Relaxed structures from a DFT study of Na on Ta's site in LiTaO3 (R3c)

They can include metastable forms and reference structures, such as a clean host or a free molecule. Learned potentials proposed many of the starting structures, and made any amorphous part.

A periodic cell (Li38NaO114Ta37, charge +1, atomic moments summing to 0.9 μB), relaxed in r2SCAN:
190
Lattice="7.706 10.3812 4.6005 12.8434 -1.483 -4.6005 -5.1374 11.8642 -4.6005" pbc="T T T"
O 8.587 8.814 -7.706
O 5.89 10.38 -7.707
O 8.585 11.85 -7.702
Li 5.019 8.844 -7.05
Li 10.33 8.858 -6.991
Li 7.717 13.366 -6.957
Na 7.643 10.294 -6.65
Ta 10.243 5.941 -6.196
Ta 2.574 10.394 -6.205
Ta 10.273 14.822 -6.198
O 12.188 3.015 -5.218
O 9.277 4.618 -5.205
O 6.816 5.733 -5.206
O 11.899 5.734 -5.211
O 9.592 7.516 -5.234
O 4.6 7.555 -5.228
O 1.582 9.065 -5.204
O 11.693 9.13 -5.236
O -0.933 10.169 -5.222
O 4.293 10.15 -5.244
O 1.921 11.888 -5.205
O 12.162 11.953 -5.212
O 4.124 13.462 -5.204
O 9.246 13.52 -5.195
O 6.783 14.501 -5.217
O 11.906 14.645 -5.212
O 9.618 16.367 -5.22
O 11.83 17.973 -5.214
O 9.103 10.453 -4.952
O 7.164 11.652 -4.984
Li 10.269 2.943 -4.595
Li 2.521 7.388 -4.601
Li 12.826 7.421 -4.637
Li -0.031 11.87 -4.595
Li 7.691 16.344 -4.596
Li 12.848 16.337 -4.596
O 7.804 10.522 -4.517
Li 5.066 11.832 -4.469
Li 10.332 12.054 -4.454
Li 7.827 7.213 -4.393
Ta 10.255 -0.053 -3.9
Ta 7.698 4.402 -3.874
Ta 12.795 4.447 -3.86
Ta 0.009 8.923 -3.871
Ta -2.631 13.372 -3.896
Ta 2.544 13.353 -3.88
Ta 12.864 13.373 -3.878
Ta 10.261 17.769 -3.879
Ta 15.457 17.806 -3.909
Ta 10.317 8.806 -3.811
Ta 4.924 8.909 -3.78
Ta 7.761 13.484 -3.785
O 6.154 7.648 -3.015
O 16.015 10.436 -2.952
O 0.995 16.477 -2.954
O 3.483 17.563 -2.96
O 8.569 -0.192 -2.935
O 5.775 1.534 -2.936
O 10.919 1.473 -2.889
O 8.703 3.083 -2.912
O 13.826 3.145 -2.904
O 3.583 3.156 -2.939
O 6.058 4.247 -2.932
O 11.174 4.206 -2.902
O 3.211 6.042 -2.941
O 8.334 5.965 -2.924
O 13.471 5.973 -2.912
O 11.242 7.51 -2.887
O 0.98 7.571 -2.906
O -1.635 8.677 -2.912
O 8.61 8.671 -2.944
O 13.712 8.685 -2.935
O 3.364 8.767 -2.866
O 0.599 10.446 -2.896
O 5.748 10.42 -2.942
O 10.88 10.418 -2.922
O -1.612 12.048 -2.907
O 3.558 12.021 -2.922
O 13.83 12.035 -2.937
O 8.719 12.111 -2.853
O 6.077 13.144 -2.921
O 16.32 13.143 -2.941
O 0.889 13.152 -2.914
O 11.207 13.153 -2.913
O -1.923 14.916 -2.935
O 3.207 14.861 -2.935
O 8.43 14.95 -2.885
O 13.503 14.909 -2.914
O 16.424 16.418 -2.946
O 6.159 16.454 -2.938
O 11.301 16.51 -2.898
O 8.612 17.61 -2.912
O 13.807 17.628 -2.891
O 10.873 19.329 -2.931
Li 7.668 1.463 -2.273
Li -0.045 5.929 -2.261
Li 5.132 5.937 -2.283
Li 15.405 5.927 -2.269
Li 12.84 10.389 -2.263
Li 5.121 14.84 -2.26
Li 15.429 14.817 -2.276
Li -0.017 14.865 -2.287
Li 7.697 19.304 -2.269
Li 10.244 5.858 -2.216
Li 7.684 10.38 -2.191
Li 2.477 10.455 -2.186
Li 10.345 14.868 -2.205
Ta 10.25 2.895 -1.589
Ta -0.005 2.969 -1.584
Ta 5.121 2.963 -1.575
Ta 7.694 7.416 -1.572
Ta 12.875 7.408 -1.554
Ta 17.968 7.427 -1.589
Ta -0.06 11.927 -1.596
Ta 5.116 11.874 -1.569
Ta 10.279 11.879 -1.551
Ta 15.407 11.855 -1.585
Ta 2.563 16.319 -1.592
Ta 12.906 16.336 -1.587
Ta 5.125 20.751 -1.593
Ta 2.499 7.364 -1.527
Ta 7.684 16.371 -1.541
O 1.933 0.051 -0.665
O 4.151 1.638 -0.657
O 1.686 2.793 -0.715
O 6.663 6.103 -0.664
O 17.264 8.982 -0.735
O 19.524 10.553 -0.654
O 17.04 11.683 -0.66
O 1.897 17.822 -0.667
O 4.13 19.365 -0.735
O 1.635 20.54 -0.658
O 6.791 2.751 -0.634
O 4.476 4.504 -0.631
O 9.662 4.457 -0.63
O 1.544 6.045 -0.596
O 11.839 6.083 -0.629
O 4.188 7.222 -0.643
O 9.335 7.194 -0.63
O 14.501 7.221 -0.618
O 1.877 8.928 -0.61
O 12.193 8.94 -0.632
O 7.05 8.953 -0.643
O 9.266 10.548 -0.626
O 14.396 10.533 -0.634
O 4.097 10.55 -0.627
O 1.575 11.634 -0.629
O 6.773 11.648 -0.643
O 11.933 11.662 -0.624
O 4.483 13.398 -0.628
O 9.654 13.421 -0.6
O 14.755 13.406 -0.636
O 1.549 14.987 -0.638
O 6.701 15.005 -0.633
O 11.842 15.067 -0.619
O 4.216 16.102 -0.642
O 9.341 16.135 -0.613
O 7.029 17.875 -0.611
Li 2.564 4.425 0.043
Li 7.706 4.449 0.017
Li 10.274 8.894 0.047
Li 15.407 8.903 0.02
Li 2.542 13.334 0.028
Li 7.697 13.357 0.042
Li 12.831 13.371 0.035
Li 5.117 17.793 0.028
Li 5.114 8.9 0.052
Ta 5.116 5.932 0.713
Ta 10.281 5.917 0.716
Ta 2.536 10.37 0.722
Ta 7.696 10.386 0.724
Ta 12.842 10.383 0.722
Ta 5.124 14.841 0.722
Ta 10.267 14.856 0.733
O 5.758 7.472 1.647
O 10.926 7.455 1.647
O 3.473 5.74 1.682
O 3.539 9.046 1.655
O 8.702 9.056 1.654
O 13.838 9.06 1.704
O 6.042 10.175 1.653
O 11.19 10.161 1.653
O 8.339 11.922 1.657
O 6.143 13.518 1.652
O 8.618 14.656 1.669
O 5.773 16.363 1.692
Li 7.696 7.407 2.313
Li 5.119 11.868 2.32
Li 10.275 11.869 2.329
Li 7.71 10.392 4.587

A periodic cell (Li16NaO48Ta15, charge -1, atomic moments summing to 0.8 μB), relaxed in r2SCAN with forces of up to 0.21 eV/Å left:
80
Lattice="5.1374 -8.8982 0 -5.1374 -8.8982 0 -5.1374 -2.9661 -9.201" pbc="T T T"
Li -2.587 -16.279 -9.187
Li -5.14 -11.845 -9.145
Li -0.031 -11.811 -9.034
Ta -5.158 -14.813 -8.486
Ta -7.727 -10.352 -8.496
Ta -2.578 -10.436 -8.508
Ta -5.104 -5.888 -8.435
O -4.239 -19.173 -7.75
O -1.631 -11.754 -7.684
O -1.934 -8.863 -7.574
O -4.286 -4.501 -7.633
O -4.102 -16.103 -7.511
O -6.755 -15.074 -7.477
O -4.487 -13.283 -7.542
O -6.732 -11.68 -7.491
O -4.237 -10.602 -7.534
O -7.013 -8.801 -7.537
O -4.145 -7.316 -7.51
O -1.623 -14.972 -7.433
Li -5.159 -17.693 -7.023
Li -2.578 -13.275 -6.996
Li -5.131 -8.938 -6.904
Li -2.581 -4.407 -6.786
Na 0.288 -11.77 -6.457
Ta -2.54 -16.314 -6.209
Ta -5.167 -11.884 -6.192
Ta -2.608 -7.481 -6.219
O -0.925 -7.883 -5.267
O -3.593 -17.664 -5.247
O -3.122 -14.748 -5.203
O -6.03 -13.282 -5.231
O -3.52 -12.08 -5.188
O -5.785 -10.348 -5.207
O -3.6 -8.787 -5.221
O -6.058 -7.623 -5.197
O -3.151 -5.97 -5.194
O -3.189 -3.188 -5.181
O -0.972 -12.432 -4.903
O -1.031 -11.089 -4.939
Li 2.554 -10.398 -4.608
Li -0.059 -5.966 -4.524
Li -2.768 -10.383 -4.434
Li -4.996 -6.063 -4.434
Ta -5.168 -8.914 -3.879
Ta -2.561 -4.379 -3.941
Ta -2.695 -13.333 -3.806
Ta 0.082 -8.83 -3.817
O -1.507 -14.613 -3.018
O 0.919 -13.561 -2.976
O 1.009 -10.287 -2.984
O -4.485 -7.373 -2.952
O -1.469 -5.847 -2.98
O -1.667 -18.006 -2.921
O -4.285 -13.508 -2.878
O -4.139 -10.21 -2.903
O -1.599 -9.179 -2.939
O 0.721 -7.366 -2.944
O -1.864 -2.962 -2.821
O -2.015 -11.887 -2.738
Li -0.018 -11.894 -2.319
Li -2.54 -7.396 -2.309
Li 2.61 -7.363 -2.197
Li -0.012 -2.945 -2.165
Ta 0.048 -14.82 -1.598
Ta 2.577 -10.407 -1.584
Ta -2.594 -10.384 -1.536
Ta -0.094 -5.898 -1.533
O -1.025 -16.123 -0.712
O -3.61 -11.748 -0.651
O 1.872 -8.85 -0.701
O -0.989 -7.31 -0.653
O -3.404 -6.075 -0.737
O 1.628 -6.132 -0.701
O -0.621 -13.303 -0.619
O 1.543 -11.697 -0.619
O -0.952 -10.565 -0.56
O -3.228 -8.82 -0.635
O -0.709 -4.413 -0.581
O -0.941 -1.688 -0.589
Li 2.551 -4.516 -0.035

A periodic cell (Li16NaO48Ta15, charge +2), relaxed in HSE06 with forces of up to 0.19 eV/Å left:
80
Lattice="5.1374 -8.8982 0 -5.1374 -8.8982 0 -5.1374 -2.9661 -9.201" pbc="T T T"
Li -2.67 -16.369 -9.145
Li -5.198 -11.891 -9.115
Li -0.041 -11.751 -8.9
Ta -5.247 -5.998 -8.56
Ta -5.152 -14.845 -8.461
Ta -2.606 -10.456 -8.53
Ta -7.779 -10.368 -8.399
O -1.7 -11.79 -7.711
O -4.253 -19.333 -7.61
O -1.973 -8.877 -7.612
O -4.103 -16.101 -7.462
O -6.766 -15.133 -7.486
O -4.552 -13.294 -7.52
O -4.253 -10.601 -7.535
O -7.098 -8.796 -7.475
O -4.251 -7.34 -7.528
O -1.595 -14.95 -7.426
O -6.712 -11.664 -7.435
O -4.312 -4.57 -7.379
Li -5.172 -17.742 -7.115
Li -2.649 -13.314 -7.01
Li -7.517 -13.371 -6.882
Li -5.239 -8.984 -6.867
Ta -2.764 -7.526 -6.346
Ta -5.121 -11.839 -6.192
Ta -2.565 -16.314 -6.123
Na -0.344 -11.351 -6.078
O -4.684 -4.452 -6.007
O -3.678 -3.647 -5.429
O -3.393 -12.084 -5.261
O -0.93 -9.477 -5.267
O -0.99 -8.031 -5.294
O -3.112 -14.684 -5.183
O -6.118 -13.165 -5.196
O -5.772 -10.354 -5.185
O -3.644 -8.799 -5.244
O -6.057 -7.62 -5.178
O -3.546 -17.547 -5.076
O -2.982 -6.108 -5.131
Li -2.488 -19.168 -4.482
Li -5.091 -14.745 -4.522
Li -2.694 -10.332 -4.475
Li -4.975 -6.09 -4.491
Ta -5.148 -8.907 -3.862
Ta -2.524 -4.55 -3.866
Ta -2.749 -13.298 -3.771
Ta 0.085 -8.853 -3.644
O -1.54 -14.538 -2.982
O 0.936 -13.612 -2.975
O -1.893 -11.75 -3.021
O 0.982 -10.328 -2.955
O -2.002 -2.923 -2.988
O -1.656 -18.056 -2.923
O -4.09 -10.194 -2.901
O -4.513 -7.374 -2.931
O 0.68 -7.216 -2.942
O -1.533 -5.814 -2.898
O -4.306 -13.426 -2.843
O -1.555 -9.033 -2.731
Li -2.501 -16.257 -2.281
Li -0.029 -11.953 -2.268
Li -5.212 -11.753 -2.332
Li -2.605 -7.409 -2.198
Ta 0.016 -14.843 -1.587
Ta 2.55 -10.408 -1.561
Ta -2.585 -10.357 -1.516
Ta -0.047 -5.974 -1.484
O -1.067 -16.124 -0.706
O 1.83 -8.851 -0.744
O -3.474 -6.156 -0.661
O 1.624 -6.09 -0.668
O -0.591 -13.301 -0.625
O -3.588 -11.684 -0.555
O 1.577 -11.703 -0.584
O -0.951 -10.635 -0.574
O -0.985 -7.262 -0.563
O -0.737 -4.412 -0.567
O -0.93 -1.716 -0.621
O -3.2 -8.87 -0.545
Li -2.511 -13.395 -0.066

A periodic cell (Li16NaO48Ta15, charge +1, net moment 1 μB), relaxed in HSE06 with forces of up to 0.35 eV/Å left:
80
Lattice="5.1374 -8.8982 0 -5.1374 -8.8982 0 -5.1374 -2.9661 -9.201" pbc="T T T"
Li -2.587 -16.312 -9.192
Li -2.561 -7.448 -9.19
Ta -5.151 -14.86 -8.492
Ta -7.781 -10.38 -8.472
Ta -2.592 -10.447 -8.474
Ta -5.09 -5.932 -8.481
O -4.273 -19.293 -7.721
O -1.844 -11.873 -7.685
O -4.231 -4.569 -7.686
O -4.095 -16.095 -7.495
O -6.764 -15.132 -7.513
O -4.607 -13.298 -7.522
O -4.288 -10.589 -7.525
O -1.924 -8.939 -7.462
O -7.072 -8.825 -7.521
O -4.123 -7.333 -7.526
O -1.576 -14.989 -7.446
O -6.787 -11.68 -7.443
Li -5.11 -17.76 -6.956
Li -7.629 -13.447 -6.975
Li -2.729 -13.414 -7.04
Li -5.162 -8.913 -6.921
Na -0.071 -11.974 -6.684
Ta -2.5 -16.317 -6.21
Ta -5.181 -11.823 -6.226
Ta -2.615 -7.492 -6.218
O -3.575 -17.552 -5.187
O -3.108 -14.703 -5.241
O -6.245 -13.142 -5.224
O -3.51 -12.128 -5.23
O -5.796 -10.336 -5.203
O -3.571 -8.774 -5.191
O -0.931 -7.749 -5.23
O -6.038 -7.639 -5.201
O -3.178 -5.897 -5.235
O 1.379 -11.806 -4.97
O -0.481 -10.62 -4.999
Li -5.179 -14.863 -4.835
Li -2.523 -19.095 -4.474
O 0.138 -11.709 -4.546
Li -2.632 -10.449 -4.49
Li -4.994 -6.144 -4.415
Ta -5.134 -8.936 -3.872
Ta -2.812 -13.366 -3.785
Ta 0.054 -8.755 -3.794
Ta -2.503 -4.579 -3.807
O -1.562 -14.584 -2.998
O 0.911 -13.609 -2.979
O -1.968 -11.838 -2.992
O -1.631 -18.042 -2.919
O -4.37 -13.511 -2.88
O -4.127 -10.237 -2.924
O 1.025 -10.136 -2.888
O -1.604 -9.133 -2.924
O -4.523 -7.386 -2.928
O 0.699 -7.27 -2.913
O -1.579 -5.867 -2.895
O -1.996 -2.963 -2.915
Li -0.026 -11.892 -2.237
Li -2.604 -7.492 -2.217
Li 2.613 -7.409 -2.23
Li -0.075 -2.917 -2.192
Ta 0.001 -14.843 -1.587
Ta -2.579 -10.416 -1.586
Ta 2.551 -10.376 -1.556
Ta -0.039 -5.957 -1.452
O -1.062 -16.129 -0.676
O -3.575 -11.789 -0.718
O -3.183 -8.867 -0.658
O 1.865 -8.82 -0.704
O -3.468 -6.126 -0.707
O -0.627 -13.312 -0.63
O 1.555 -11.691 -0.598
O -0.946 -10.639 -0.626
O -0.99 -7.31 -0.609
O 1.626 -6.098 -0.615
O -0.716 -4.437 -0.606
O -0.922 -1.727 -0.641
Li -5.135 -8.893 -0.045
Li -0.031 -8.941 -0.007

A periodic cell (Li16NaO48Ta15), relaxed in HSE06 with forces of up to 0.21 eV/Å left:
80
Lattice="5.1374 -8.8982 0 -5.1374 -8.8982 0 -5.1374 -2.9661 -9.201" pbc="T T T"
Li -2.58 -7.466 -9.189
Li -0.004 -11.868 -9.149
Ta -5.165 -14.863 -8.501
Ta -7.786 -10.377 -8.475
Ta -2.589 -10.441 -8.485
Ta -5.09 -5.934 -8.482
O -4.277 -19.293 -7.729
O -1.804 -11.847 -7.683
O -4.267 -4.552 -7.684
O -4.109 -16.098 -7.496
O -6.77 -15.114 -7.51
O -1.588 -14.999 -7.465
O -4.596 -13.296 -7.535
O -6.777 -11.675 -7.455
O -4.284 -10.587 -7.532
O -1.932 -8.922 -7.49
O -7.07 -8.822 -7.532
O -4.125 -7.335 -7.529
Li -2.706 -13.399 -7.057
Li -5.128 -17.791 -6.915
Li -7.684 -13.406 -6.921
Li -5.161 -8.91 -6.93
Na -0.04 -11.949 -6.583
Ta -2.514 -16.325 -6.206
Ta -5.174 -11.833 -6.234
Ta -2.613 -7.48 -6.21
O -3.095 -14.7 -5.252
O -3.561 -17.551 -5.186
O -6.237 -13.133 -5.234
O -3.491 -12.119 -5.25
O -5.794 -10.343 -5.209
O -3.57 -8.778 -5.199
O -0.937 -7.774 -5.242
O -6.036 -7.638 -5.212
O -3.177 -5.912 -5.23
O 1.458 -11.9 -4.963
O -0.45 -10.563 -4.957
Li -0.083 -5.989 -4.708
O 0.105 -11.775 -4.482
Li -2.539 -10.449 -4.543
Li 2.543 -10.293 -4.508
Li -4.988 -6.135 -4.421
Ta -5.146 -8.946 -3.877
Ta -2.798 -13.355 -3.804
Ta 0.032 -8.824 -3.811
Ta -2.536 -4.49 -3.835
O -1.553 -14.572 -3.009
O 0.925 -13.625 -2.955
O -1.994 -11.825 -2.984
O -1.63 -18.039 -2.913
O -4.348 -13.508 -2.899
O -4.138 -10.23 -2.914
O 1.045 -10.12 -2.855
O -1.62 -9.116 -2.897
O -4.531 -7.388 -2.935
O 0.672 -7.285 -2.941
O -1.575 -5.817 -2.924
O -1.951 -2.962 -2.858
Li -0.012 -11.859 -2.403
Li -2.599 -7.452 -2.248
Li 2.574 -7.41 -2.24
Li -0.065 -2.933 -2.171
Ta -0.003 -14.847 -1.587
Ta -2.589 -10.41 -1.581
Ta 2.564 -10.377 -1.545
Ta -0.05 -5.972 -1.501
O -1.064 -16.134 -0.681
O -3.575 -11.786 -0.71
O 1.869 -8.823 -0.689
O -3.467 -6.126 -0.712
O -0.634 -13.321 -0.623
O 1.563 -11.688 -0.586
O -0.953 -10.633 -0.626
O -3.197 -8.866 -0.643
O -1.005 -7.307 -0.624
O 1.615 -6.115 -0.643
O -0.696 -4.439 -0.621
O -0.914 -1.717 -0.622
Li 2.568 -13.344 0
Li -0.028 -8.935 -0.018

A periodic cell (Li16NaO48Ta15, charge +2), relaxed in DD-RSH-CAM with forces of up to 0.17 eV/Å left:
80
Lattice="5.1374 -8.8982 0 -5.1374 -8.8982 0 -5.1374 -2.9661 -9.201" pbc="T T T"
Li -2.675 -16.367 -9.154
Li -5.2 -11.891 -9.121
Li -0.045 -11.734 -8.904
Ta -5.243 -6.007 -8.553
Ta -5.155 -14.843 -8.46
Ta -2.608 -10.45 -8.532
Ta -7.774 -10.359 -8.407
O -1.693 -11.772 -7.716
O -4.248 -19.323 -7.634
O -1.987 -8.879 -7.605
O -4.099 -16.085 -7.459
O -6.756 -15.147 -7.48
O -4.568 -13.295 -7.517
O -4.244 -10.616 -7.532
O -7.111 -8.794 -7.471
O -4.237 -7.329 -7.516
O -1.586 -14.961 -7.422
O -6.711 -11.645 -7.434
O -4.318 -4.581 -7.365
Li -5.174 -17.742 -7.126
Li -2.648 -13.307 -7.032
Li -7.522 -13.366 -6.893
Li -5.242 -8.984 -6.874
Ta -2.758 -7.525 -6.341
Ta -5.128 -11.839 -6.195
Ta -2.566 -16.309 -6.119
Na -0.3 -11.355 -6.117
O -4.676 -4.463 -6.014
O -3.677 -3.677 -5.44
O -0.919 -9.498 -5.261
O -0.995 -8.066 -5.299
O -3.095 -14.685 -5.174
O -6.132 -13.146 -5.194
O -3.416 -12.101 -5.247
O -5.754 -10.355 -5.183
O -3.646 -8.785 -5.238
O -6.067 -7.638 -5.174
O -3.55 -17.531 -5.072
O -2.963 -6.119 -5.123
Li -2.467 -19.143 -4.468
Li -5.091 -14.721 -4.519
Li -2.702 -10.336 -4.484
Li -4.97 -6.107 -4.492
Ta -5.145 -8.908 -3.864
Ta -2.527 -4.553 -3.87
Ta -2.758 -13.303 -3.76
Ta 0.081 -8.853 -3.65
O -1.544 -14.522 -2.971
O 0.939 -13.624 -2.983
O -1.917 -11.757 -3.011
O -2.023 -2.931 -2.984
O -1.639 -18.076 -2.919
O 0.991 -10.303 -2.947
O -4.08 -10.178 -2.899
O -4.534 -7.372 -2.93
O 0.656 -7.222 -2.938
O -1.53 -5.792 -2.893
O -4.305 -13.439 -2.841
O -1.544 -9.047 -2.729
Li -2.501 -16.26 -2.279
Li -0.034 -11.95 -2.274
Li -5.211 -11.752 -2.345
Li -2.605 -7.409 -2.208
Ta 0.012 -14.838 -1.591
Ta 2.551 -10.411 -1.562
Ta -2.586 -10.355 -1.511
Ta -0.049 -5.974 -1.483
O -1.076 -16.098 -0.706
O 1.852 -8.852 -0.744
O -3.481 -6.16 -0.672
O 1.609 -6.102 -0.663
O -0.572 -13.301 -0.621
O -3.6 -11.664 -0.552
O 1.568 -11.685 -0.58
O -0.963 -10.647 -0.57
O -0.994 -7.248 -0.564
O -0.719 -4.42 -0.551
O -0.943 -1.742 -0.614
O -3.18 -8.867 -0.546
Li -2.508 -13.401 -0.075

A periodic cell (Li16NaO48Ta15, charge +1, net moment 1 μB), relaxed in DD-RSH-CAM with forces of up to 0.52 eV/Å left:
80
Lattice="5.1374 -8.8982 0 -5.1374 -8.8982 0 -5.1374 -2.9661 -9.201" pbc="T T T"
Ta -5.154 -14.86 -8.494
Ta -7.777 -10.371 -8.475
Ta -2.597 -10.447 -8.478
Ta -5.087 -5.931 -8.48
O -4.261 -19.288 -7.735
O -1.836 -11.854 -7.682
O -4.259 -4.566 -7.676
O -4.088 -16.076 -7.496
O -6.752 -15.145 -7.51
O -4.622 -13.302 -7.52
O -4.282 -10.607 -7.519
O -1.942 -8.942 -7.46
O -7.085 -8.82 -7.517
O -4.112 -7.317 -7.521
O -1.568 -15.003 -7.443
O -6.785 -11.665 -7.442
Li -2.727 -13.405 -7.064
Li -5.108 -17.756 -6.982
Li -7.641 -13.453 -7.001
Li -5.159 -8.912 -6.937
Na -0.056 -11.936 -6.692
Ta -2.502 -16.314 -6.206
Ta -5.188 -11.828 -6.224
Ta -2.61 -7.493 -6.217
O -3.58 -17.533 -5.181
O -3.089 -14.702 -5.236
O -6.261 -13.129 -5.223
O -3.533 -12.144 -5.219
O -5.781 -10.338 -5.203
O -3.579 -8.758 -5.191
O -0.94 -7.768 -5.226
O -6.048 -7.652 -5.199
O -3.155 -5.904 -5.222
O 1.365 -11.806 -4.957
O -0.454 -10.62 -4.988
Li -5.185 -14.869 -4.858
Li -2.52 -19.081 -4.473
O 0.158 -11.691 -4.531
Li -2.646 -10.455 -4.485
Li -4.98 -6.162 -4.416
Ta -5.137 -8.94 -3.878
Ta -2.818 -13.373 -3.781
Ta 0.052 -8.756 -3.792
Ta -2.494 -4.582 -3.799
O -1.566 -14.566 -2.985
O 0.921 -13.627 -2.986
O -1.99 -11.839 -2.997
O -1.619 -18.063 -2.917
O -4.36 -13.526 -2.87
O -4.117 -10.218 -2.923
O 1.038 -10.118 -2.888
O -1.592 -9.147 -2.915
O -4.549 -7.386 -2.931
O 0.676 -7.282 -2.901
O -1.571 -5.855 -2.886
O -2.01 -2.976 -2.905
Li -0.032 -11.898 -2.238
Li -2.609 -7.495 -2.223
Li 2.609 -7.418 -2.227
Li -0.072 -2.917 -2.191
Ta -0.004 -14.843 -1.59
Ta -2.58 -10.415 -1.585
Ta 2.554 -10.381 -1.562
Ta -0.034 -5.959 -1.45
O -1.07 -16.113 -0.676
O -3.582 -11.77 -0.718
O -3.164 -8.868 -0.658
O 1.885 -8.827 -0.704
O -3.475 -6.138 -0.718
O -0.606 -13.313 -0.629
O 1.545 -11.674 -0.596
O -0.957 -10.655 -0.626
O -0.999 -7.296 -0.604
O 1.613 -6.112 -0.607
O -0.696 -4.443 -0.596
O -0.934 -1.745 -0.64
Li -5.132 -8.894 -0.057
Li 2.553 -13.345 -0.007
Li -0.031 -8.941 -0.023
Li 2.574 -4.482 -0.002

A periodic cell (Li16NaO48Ta15), relaxed in DD-RSH-CAM with forces of up to 0.15 eV/Å left:
80
Lattice="5.1374 -8.8982 0 -5.1374 -8.8982 0 -5.1374 -2.9661 -9.201" pbc="T T T"
Li -2.582 -7.468 -9.199
Li -0.002 -11.869 -9.147
Ta -5.161 -14.863 -8.502
Ta -7.783 -10.374 -8.481
Ta -2.587 -10.444 -8.481
Ta -5.092 -5.93 -8.478
O -4.265 -19.296 -7.737
O -1.791 -11.829 -7.677
O -4.288 -4.551 -7.679
O -4.1 -16.079 -7.495
O -6.756 -15.129 -7.507
O -1.579 -15.012 -7.464
O -4.611 -13.298 -7.532
O -6.773 -11.66 -7.456
O -4.275 -10.601 -7.527
O -1.949 -8.923 -7.488
O -7.085 -8.822 -7.528
O -4.117 -7.318 -7.526
Li -2.703 -13.392 -7.078
Li -5.125 -17.79 -6.938
Li -7.691 -13.411 -6.944
Li -5.159 -8.909 -6.944
Na -0.023 -11.925 -6.576
Ta -2.513 -16.317 -6.209
Ta -5.181 -11.833 -6.238
Ta -2.612 -7.483 -6.213
O -3.568 -17.53 -5.183
O -3.073 -14.697 -5.244
O -6.252 -13.117 -5.233
O -3.515 -12.135 -5.24
O -5.777 -10.346 -5.208
O -3.578 -8.759 -5.196
O -0.947 -7.793 -5.239
O -6.049 -7.653 -5.21
O -3.155 -5.917 -5.225
O 1.451 -11.896 -4.945
O -0.424 -10.566 -4.945
Li -0.095 -5.995 -4.713
O 0.118 -11.767 -4.478
Li -2.545 -10.455 -4.542
Li 2.539 -10.287 -4.513
Li -4.975 -6.155 -4.421
Ta -5.148 -8.948 -3.883
Ta -2.798 -13.358 -3.8
Ta 0.034 -8.826 -3.811
Ta -2.539 -4.492 -3.832
O -1.555 -14.555 -2.995
O 0.929 -13.642 -2.961
O -2.012 -11.823 -2.989
O -1.62 -18.06 -2.913
O -4.339 -13.523 -2.893
O -4.132 -10.212 -2.91
O 1.054 -10.108 -2.854
O -1.607 -9.13 -2.895
O -4.555 -7.389 -2.937
O 0.651 -7.29 -2.931
O -1.57 -5.801 -2.921
O -1.965 -2.973 -2.849
Li -0.015 -11.862 -2.427
Li -2.603 -7.453 -2.255
Li 2.569 -7.419 -2.236
Li -0.066 -2.935 -2.171
Ta -0.004 -14.845 -1.591
Ta -2.589 -10.405 -1.582
Ta 2.566 -10.383 -1.547
Ta -0.053 -5.97 -1.493
O -1.072 -16.115 -0.68
O -3.582 -11.77 -0.71
O 1.888 -8.828 -0.686
O -3.476 -6.139 -0.718
O -0.614 -13.324 -0.619
O 1.556 -11.672 -0.583
O -0.964 -10.649 -0.624
O -3.179 -8.87 -0.643
O -1.013 -7.293 -0.624
O 1.603 -6.129 -0.638
O -0.679 -4.442 -0.614
O -0.925 -1.732 -0.621
Li -0.028 -8.935 -0.031
Li -2.567 -4.444 -0.013

A periodic cell (Li16NaO48Ta15, charge -1, net moment 1 μB), relaxed in DD-RSH-CAM with forces of up to 0.11 eV/Å left:
80
Lattice="5.1374 -8.8982 0 -5.1374 -8.8982 0 -5.1374 -2.9661 -9.201" pbc="T T T"
Li -5.143 -11.845 -9.162
Li -0.037 -11.806 -9.039
Ta -5.157 -14.815 -8.482
Ta -2.586 -10.43 -8.514
Ta -7.726 -10.347 -8.489
Ta -5.093 -5.897 -8.439
O -4.214 -19.198 -7.742
O -1.642 -11.738 -7.72
O -1.956 -8.881 -7.56
O -4.307 -4.521 -7.638
O -4.086 -16.075 -7.507
O -6.724 -15.112 -7.473
O -4.521 -13.285 -7.54
O -6.727 -11.649 -7.477
O -4.221 -10.623 -7.528
O -7.04 -8.8 -7.525
O -4.123 -7.296 -7.503
O -1.597 -14.995 -7.428
Li -5.146 -17.698 -7.064
Li -2.578 -13.276 -7.066
Li -5.132 -8.936 -6.928
Li -2.605 -4.399 -6.797
Na 0.281 -11.794 -6.456
Ta -2.537 -16.303 -6.204
Ta -5.167 -11.883 -6.189
Ta -2.6 -7.49 -6.216
O -0.942 -7.92 -5.256
O -3.599 -17.62 -5.231
O -3.083 -14.746 -5.192
O -6.038 -13.249 -5.22
O -3.55 -12.101 -5.177
O -5.757 -10.357 -5.199
O -3.609 -8.758 -5.215
O -6.077 -7.651 -5.191
O -3.11 -5.984 -5.189
O -3.202 -3.214 -5.155
O -1.062 -11.142 -4.952
O -1.017 -12.427 -4.92
Li -2.593 -1.508 -4.635
Li -2.784 -10.384 -4.45
Li -0.076 -5.923 -4.517
Li -4.967 -6.099 -4.423
Ta -5.173 -8.917 -3.881
Ta -2.559 -4.379 -3.938
Ta -2.697 -13.331 -3.802
Ta 0.09 -8.803 -3.804
O -1.503 -14.572 -3.003
O 0.943 -13.592 -2.97
O 1.02 -10.248 -2.989
O -4.524 -7.376 -2.951
O -1.452 -5.821 -2.961
O -1.638 -18.037 -2.913
O -4.26 -13.524 -2.868
O -4.117 -10.172 -2.905
O -1.562 -9.188 -2.919
O 0.702 -7.355 -2.931
O -1.894 -2.97 -2.809
O -2.043 -11.877 -2.749
Li -0.015 -11.891 -2.352
Li -2.546 -7.381 -2.315
Li 2.61 -7.361 -2.19
Li -0.018 -2.938 -2.183
Ta 0.043 -14.815 -1.599
Ta 2.579 -10.405 -1.584
Ta -2.588 -10.383 -1.538
Ta -0.09 -5.894 -1.528
O -1.039 -16.084 -0.71
O -3.619 -11.717 -0.656
O 1.895 -8.85 -0.709
O -3.428 -6.1 -0.732
O 1.611 -6.144 -0.691
O -0.584 -13.305 -0.615
O 1.535 -11.663 -0.613
O -0.973 -10.595 -0.552
O -3.185 -8.829 -0.625
O -0.992 -7.272 -0.636
O -0.683 -4.423 -0.576
O -0.965 -1.722 -0.588
Li 2.555 -4.523 -0.054
Li 2.55 -13.314 -0.014
